Calculated properties

Within r²SCAN+rVV10, Rb3Sb2Br9 in P-3m1 is found to have a quadrupole coupling of ¹²¹Sb of 1.64 mm/s. C2 I1 La2 in No. 152 was studied in r²SCAN, where its density equals 5.90 g/cm³, its energy above competing phases equals 49 meV/atom, its cohesive energy equals 5.73 eV/atom and its states at Fermi level equals 0.42 per eV per atom. Cs2NaBiCl6 in Fm-3m was studied in r²SCAN, where its density equals 3.67 g/cm³, its energy above competing phases equals -11 meV/atom and its cohesive energy equals 3.13 eV/atom. Within GGA-PBEsol, Zr<sub>3</sub>AlC<sub>2</sub> MAX phase is found to have a mean linear thermal expansion at 300 K in the full quasi-harmonic approximation by PBEsol of 6.9 10⁻⁶/K and a share of the other modes' expansion at 300 K that stiffening modes cancel, by PBEsol of 0.0 %. In the lab, it shows a linear thermal expansion coefficient of 9.5 10⁻⁶/K (polycrystal, along c, 298 to 673 K, variable-temperature XRD). Within r²SCAN, MgZn2-type YRe<sub>2</sub> is found to have a magnetic moment of 0.00 μB per atom. KBa2PbH in P4/mmm (element: Ba) was studied in PET-MAD, harmonic (on a structure that the potential relaxed and DFT didn't), where its lowest optical phonon at Γ (negative if imaginary) by a learned potential equals 34 cm⁻¹, its highest phonon at Γ without the LO shift by a learned potential equals 844 cm⁻¹, its lowest phonon among the waves that double the cell (negative if imaginary) by a learned potential equals -56 cm⁻¹, its most imaginary phonon (negative, or 0 if there is none) by a learned potential equals -56 cm⁻¹ and its top of the phonon spectrum by a learned potential equals 891 cm⁻¹. Cu1 I2 Tl1 in No. 119 was studied in r²SCAN+rVV10, where its density equals 6.84 g/cm³, its energy above competing phases equals 36 meV/atom and its cohesive energy equals 2.78 eV/atom. NdBiO4 in C2/c was studied in r²SCAN, of the electrons alone, at long wavelengths, where its refractive index equals 2.284 and its birefringence equals 0.172. Within r²SCAN, La2O2Se in P-3m1 is found to have a volume of 20.8 Å³ per atom. In the lab, it shows a volume of 20.44 Å³/atom (diffraction). Lu1 N6 in No. 176 was studied in r²SCAN, where its width of the clear window above the lowest plasmon equals 0.00 eV, its width of the hyperbolic range of photon energy equals 0.42 eV, its chroma C* equals 23, its lightness L* equals 63, its redness a* equals 0.00 and its yellowness b* equals -23. Ca3BN4 in P4/mmm was studied in GGA-PBEsol, where its density equals 2.80 g/cm³ and its states at Fermi level equals 0.25 per eV per atom. Within r²SCAN, NaYS2 in R-3m is found to have an electron effective mass of 0.57 electron masses.